Computed values

HSE06 hybrid DFT run on Ca3ZnTaNbO9 in P3m1 finished: computed minimum direct band gap = 4.932 eV
PET-MAD-S 1.6 (machine-learned potential) run on tetragonal GeIn2Te4 in I-4, tetragonal finished: lowest ω_opt(Γ) (< 0 if imaginary) = 30.52 cm-1
DFT (PBEsol) run on tetragonal Y2Mn3NiSi4 in P-4m2, tetragonal finished: Debye temperature (elastic) = 508.4 K
DFT-LDA run on trigonal BaLaPd2P2 in P-3m1, trigonal, -3.6% biaxial strain in the (0001) plane finished: density of states within about 0.2 eV of the Fermi energy = 0.299 states/eV per atom
DFT (PBEsol) run on orthorhombic NiCo2Sn2 in Pmma, orthorhombic, on the lattice of NiCo2Ge2 finished: avg. NN distance rNN = 2.357 Å, avg. 1NN shell distance (Sn site) = 2.438 Å
PET-MAD-S 1.6+D3(BJ) (machine-learned potential) run on KTP-type RbTiPO5, at 2.5 GPa finished: volume per atom = 13.4 Å³ per atom; vs measured: RbTiPO5 (Pna21) at ambient pressure: volume 14.00 Å³/atom (diffraction)
HSE06 hybrid DFT run on AgSnGe2Te4 in P2/m, +1.5% uniaxial strain along [010] finished: density of states within about 0.2 eV of the Fermi energy = 0.347 states/eV per atom
SevenNet-0 (machine-learned potential) run on monoclinic Ni4CoSn in C2/m, monoclinic finished: G_VRH = 52.39 GPa, modulus of elasticity (Hill average) = 143.7 GPa, Poisson's ratio (Voigt–Reuss–Hill average) = 0.371, polycrystalline longitudinal elastic wave velocity vl = 5.232 km/s, aggregate shear-wave velocity VS = 2.368 km/s, Debye temperature (elastic) = 345.1 K
WC run on rhombohedral KAg2PCl6 in R3, rhombohedral, +3% biaxial strain in the (0001) plane (remark: doubtful) finished: direction-averaged hole mass mh (harmonic mean) = 2.076 m₀
r2SCAN meta-GGA run on cubic Pb3ZnTe4 in P-43m, cubic finished: median photon energy of the optical transitions = 3.567 eV
DFT-LDA run on hexagonal UPt4B in P6/mmm, hexagonal, +1.5% biaxial strain in the (11-20) plane, other dimensions held finished: net spin moment = 0.34 Bohr magnetons per atom
DFT (PBEsol) run on monoclinic Au6Ge5 in C2/m, monoclinic finished: avg. 1NN shell distance (Ge site) = 2.862 Å